DFT results

magnesium oxide [No. 194] by r2SCAN => volume 9.4 Å^3/atom [experimental value: MgO (Fm-3m): volume = 9.34 Å³/atom (296 K, diffraction)]